Computed values

Calculations on Pb7SnS8 (Fm-3m, No. 225) with HSE06 yield a calculated bandgap of 0.41 eV. With SOGGA11, we obtain for Hf3NbRh12 (Im-3m, No. 229) (under 8 GPa pressure) a calculated bandgap of 0.00 eV. With r2SCANh, we obtain for C6H10N2O4 (Ibam, No. 72) (under 4.5 GPa pressure) a calculated bandgap of 2.11 eV. Calculations on Zr3TaGa2 (P-3m1, No. 164) (fixed Zr3TaSn2 cell) with SG4 yield a calculated bandgap of 0.00 eV. Calculations on GaSbSe (Cm) (at 1 GPa) with HSE06 yield a calculated bandgap of 1.67 eV. Calculations on InGa6P4Sb3 (Cm, No. 8) with r2SCAN yield a calculated bandgap of 0.37 eV. With LDA, we obtain for IrTl2SbO8 (Cmmm) a calculated bandgap of 0.00 eV. With r2SCAN, we obtain for Ag3AsO4 (R3c) (+1% uniaxial strain along [11-20]) a calculated bandgap of 0.35 eV. In experiments on Ag3AsO4 (P-43n), the optical gap is 1.55 eV (from a Tauc plot for direct transitions, at an unstated temperature, by diffuse reflectance, on a powder).